{"formula": "Ga2CS", "sg": "R3m, No. 160", "case": "neutral missing gallium atom (v_Ga) (3-fold site), calculated in a cell of 28 atoms", "xc": "PBE+D3(BJ)", "largest spin moment on one atom [μB]": 0.837}
{"formula": "InGaS3", "sg": "R3c, No. 161", "case": "neutral missing gallium atom (v_Ga), calculated in a cell of 40 atoms", "observed": "undoped InGaS3 (P61): band gap = 2.73 eV (imaging spectroscopic ellipsometry)", "xc": "HSE06", "calculated widest gap near the Fermi level [eV]": 1.079, "largest spin moment on one atom [μB]": 0.262}